[DFT (PBEsol)] ordered ZnS0.5Te0.5 [P-4m2], (001) plane strained biaxially by -1.5%: theoretical lowest direct bandgap = 0.836 eV
[DFT-LDA] tetragonal perovskite PTO, under an applied pressure of 20 GPa: theoretical band-gap energy = 1.4 eV
[r2SCAN meta-GGA] Y-Ga compound YGa2 [P6/mmm]: lattice parameter along the a axis = 4.172 Å, unit cell dimension c = 4.144 Å, crystal density = 6.069 g/cm^3, average nearest-neighbor distance = 2.665 Å; vs observed: a = 4.197, c = 4.094 Å (polycrystal, powder X-ray diffraction)
[LAK] Be-Al-Rh compound BeAl2Rh3 [P-3m1] (remark: doubtful: it includes the strain energy of another functional's geometry): mixing enthalpy with respect to Pm-3m BeRh and Pm-3m AlRh = -30.97 meV per atom
[r²SCAN+SOC] Ti-Ta-V-Al compound TiTaVAl5 [P4/mmm]: volume = 15 Å^3/atom
[DFT (PBEsol)] NiRhAl [P3m1]: intrinsic resistivity at 300 K = 10 μΩ cm
[DFT (PBEsol)] Ga2AlBN4 [P-42m], +0.75% biaxial strain in the (001) plane: compression modulus = 220 GPa
[r2SCAN meta-GGA] GaBPSb [P3m1], under an applied pressure of 6 GPa: volume = 18 Å^3/atom